{"compound": "ScTaRu2", "space_group": "Fm-3m", "system": "(331) surface", "method": "r2SCAN", "surface formation energy [J m⁻²]": 2.71}
{"compound": "BaNiGe", "space_group": "Pnma", "method": "PBEsol", "resistivity ρ at 300 K [uOhm cm]": 118.4}
{"compound": "Ti3CrAl2", "space_group": "Cmmm", "method": "r2SCAN", "ρ [g/cm^3]": 4.54, "energy relative to competing phases [meV per atom]": 46, "cohesive energy [eV per atom]": 4.40, "total density of states (TDOS) at EF [per eV per atom]": 0.28}
{"compound": "hexagonal Sb2Te", "method": "r2SCAN+D4", "ρ [g/cm^3]": 6.41, "energy relative to competing phases [meV per atom]": 7, "total density of states (TDOS) at EF [per eV per atom]": 0.05}
{"compound": "Bi2FeGaO6", "space_group": "R3", "method": "r2SCAN+U", "mean linear CTE at 300 K (r2SCAN+U, full QHA) [ppm/K]": 10.9, "r²SCAN+U fraction of the positive part of CTE(300 K) compensated by modes with γi < 0 [%]": 6}
{"compound": "HfGeO4", "space_group": "I4_1/a", "method": "r2SCAN+rVV10", "BTE-calculated LTC along the a axis at 300 K using r2SCAN [W/m·K]": 14.58, "phonon thermal conductivity along b at 300 K from r²SCAN Boltzmann transport calculations [W/m·K]": 14.58, "κL along c at 300 K (r2SCAN-BTE) [W/m·K]": 10.55, "Λ50 at 300 K (phonon BTE, r2SCAN) [nm]": 61.2, "average LTC at 300 K excluding isotope scattering, from r2SCAN Boltzmann transport calculations [W/m·K]": 13.37, "r2SCAN BTE 4ph share of heat-carrying phonon scattering at T = 300 K [%]": 2.0}
{"compound": "ordered Sc1.5In0.5N", "space_group": "P6_3/mmc", "method": "isotropic Eliashberg theory in r2SCAN", "r2SCAN-based isotropic Migdal–Eliashberg critical temperature corrected for spin-orbit interaction where applicable [K]": 0.0}
{"compound": "Nb3Te2", "space_group": "I4/mmm", "method": "r2SCAN", "ρ [g/cm^3]": 7.60, "energy relative to competing phases [meV per atom]": 2, "cohesive energy [eV per atom]": 5.18, "total density of states (TDOS) at EF [per eV per atom]": 0.50}
{"compound": "Ag3(SO4)F", "space_group": "P-43m", "method": "HSE06", "calculated band-gap energy [eV]": 2.56}
{"compound": "Sr2CuF6", "space_group": "Cmce", "lab value": "volume 14.88 Å³/atom (diffraction)", "method": "r2SCAN+U", "volume per atom [Å³/atom]": 14.9}
{"compound": "PbCuAsO4", "space_group": "P2/c", "method": "HSE06+D3", "enthalpy of formation [eV per atom]": -1.12}
{"compound": "LaMnFeGe2", "space_group": "I-4m2", "method": "r2SCAN", "volume per atom [Å³/atom]": 18.9}
{"compound": "AsI7", "space_group": "P-42_1m", "method": "r2SCAN+rVV10", "total magnetic moment per atom [Bohr magnetons per atom]": 0.00}
{"compound": "orthorhombic Cu2ZnSiS4", "method": "r2SCAN", "1/α at 30.4 nm (TDDFT) [nm]": 54.6, "1/α at 58.4 nm (TDDFT) [nm]": 15.2, "TD-DFT reflectivity R at λ = 30.4 nm [%]": 0.26, "TD-DFT reflectivity R at λ = 58.4 nm [%]": 9.9}
{"compound": "In3Se4", "space_group": "Fd-3m", "method": "r2SCAN", "volume per atom [Å³/atom]": 27.7}
{"compound": "AgHg2InSe4", "space_group": "Cm", "system": "(001) surface", "method": "r2SCAN+rVV10", "surface formation energy [J m⁻²]": 0.37}
{"compound": "Li2PtH6", "space_group": "Fm-3m", "method": "HSE06", "calculated smallest direct band-gap energy Eg,dir [eV]": 5.63}
{"compound": "Cd2ZnS3", "space_group": "Imm2", "system": "(100) surface", "method": "r2SCAN", "E_vac − E_VBM [eV]": 6.25}
{"compound": "MgCr2V2Se8", "space_group": "Imm2", "system": "(110) surface", "method": "r2SCAN", "work function [eV]": 5.72}
{"compound": "SrAg2Si2", "space_group": "I4/mmm", "lab value": "volume 20.11 Å³/atom (diffraction)", "method": "r2SCAN", "volume per atom [Å³/atom]": 20.2}
{"compound": "L21 Co2TiGe", "method": "r2SCAN", "volume per atom [Å³/atom]": 12.2}
{"compound": "TlAcO3", "space_group": "P2_1/m", "method": "G0W0 from r2SCAN (with r2SCAN's spin-orbit coupling added)", "calculated G0W0+SOC direct band gap [eV]": 3.14, "calculated energy of the minimum direct gap above Eg in G₀W₀ with SO coupling [eV]": 0.37}
{"compound": "inverse spinel Mg2SnO4", "space_group": "Imma", "system": "(110) surface", "method": "r2SCAN", "remark": "may be polar", "surface formation energy [J m⁻²]": 1.91}
{"compound": "Ti2Si2O7", "space_group": "C2/m", "method": "HSE06", "calculated smallest direct band-gap energy Eg,dir [eV]": 3.20}